Computed values

[r2SCAN] LiScGe2O6 (space group P21/c): atomic volume = 11.8 Å3/atom
[r2SCAN] Zr10GaSb6 (zirconium gallium antimonide) (space group P-31m): atomic volume = 21.8 Å3/atom
[r2SCAN+rVV10] CsHgRhCl6 (cesium mercury rhodium chloride) (space group P312): atomic volume = 31.6 Å3/atom
[r2SCAN] Rb3Ir2H9 (rubidium iridium hydride) (space group P63/mmc): atomic volume = 16.4 Å3/atom
[r2SCAN+U] SrIn2NpF8 (strontium indium neptunium fluoride) (space group Pmmm): atomic volume = 17.7 Å3/atom
[r2SCAN] LaCu2Si (lanthanum copper silicide) (space group P63/mmc): atomic volume = 18.6 Å3/atom
[r2SCAN+rVV10] NaAgSnBr4 (sodium silver tin bromide) (space group Imma): atomic volume = 30.8 Å3/atom
[r2SCAN] Sc6AuC4 (scandium gold carbide) (space group Cmcm): atomic volume = 15.4 Å3/atom
[r2SCAN+rVV10] MgGa2Se4 (magnesium gallium selenide) (space group R-3m): atomic volume = 24.0 Å3/atom
[r2SCAN] RbIrO4 (rubidium iridium oxide) (space group C2/c): atomic volume = 18.2 Å3/atom
[r2SCAN+rVV10] C4H7CuNO5 (space group P21/c): atomic volume = 9.0 Å3/atom; vs experiment: volume = 9.64 Å³/atom (223 K, diffraction)
[r2SCAN+rVV10] Rb3CeAc2S6 (rubidium cerium actinium sulfide) (space group C2/m): atomic volume = 31.5 Å3/atom
[r2SCAN+U+rVV10] CsTlWBr6 (cesium thallium tungsten bromide) (space group P-31c): atomic volume = 39.3 Å3/atom
[r2SCAN] Rb6O(PO4)Cl (space group F-43m): atomic volume = 25.3 Å3/atom
[r2SCAN] Dy2Ti3Si4 (dysprosium titanium silicide) (space group P41212): atomic volume = 17.8 Å3/atom; vs experiment: volume = 17.33 Å³/atom (diffraction)
[r2SCAN] HfTi3P4 (hafnium titanium phosphide) (space group P3m1): atomic volume = 16.1 Å3/atom
[r2SCAN] Ba3Ce2PuO9 (space group P-3m1): atomic volume = 17.3 Å3/atom
[r2SCAN+rVV10] La3ZrSb5 (lanthanum zirconium antimonide) (space group P63/mcm): atomic volume = 28.5 Å3/atom
[r2SCAN] Y2Rh5InGe2 (yttrium rhodium indium germanide) (space group P4/mbm): atomic volume = 17.2 Å3/atom
[r2SCAN] Ti-Nb-In compound Ti3NbIn2 (space group Cmmm): atomic volume = 18.4 Å3/atom
[r2SCAN] La-Pd-In compound La3PdIn11 (space group P4/mmm): atomic volume = 25.9 Å3/atom
[r2SCAN] Hf6GeAs3P2 (space group C2/m): atomic volume = 19.1 Å3/atom
[r2SCAN] YAgSnS3 (yttrium silver tin sulfide) (space group Pnma): atomic volume = 24.1 Å3/atom
[r2SCAN] Sc-Ni-In compound Sc12NiIn3 (space group P4/mmm): atomic volume = 22.2 Å3/atom
[r2SCAN+U] V5(PO4)2(P2O7)2 (space group P21/c): atomic volume = 12.7 Å3/atom
[r2SCAN] YSc2ZrO (space group P4/mmm): atomic volume = 20.0 Å3/atom
[r2SCAN] AgNb4O9(AsO4) (space group Cmcm): atomic volume = 14.4 Å3/atom
[r2SCAN] Y-Ru-Ga compound Y6Ru2Ga (space group Immm): atomic volume = 25.3 Å3/atom
[r2SCAN] Ca2H2(CN2) (space group P-3m1): atomic volume = 13.9 Å3/atom
[r2SCAN] MnAsO2At (space group P21/m): atomic volume = 18.8 Å3/atom
[r2SCAN] MgZn2SeO6 (space group C2/c): atomic volume = 10.6 Å3/atom
[r2SCAN] Ta-Ru-Rh compound Ta3Ru2Rh (space group P4/mmm): atomic volume = 15.8 Å3/atom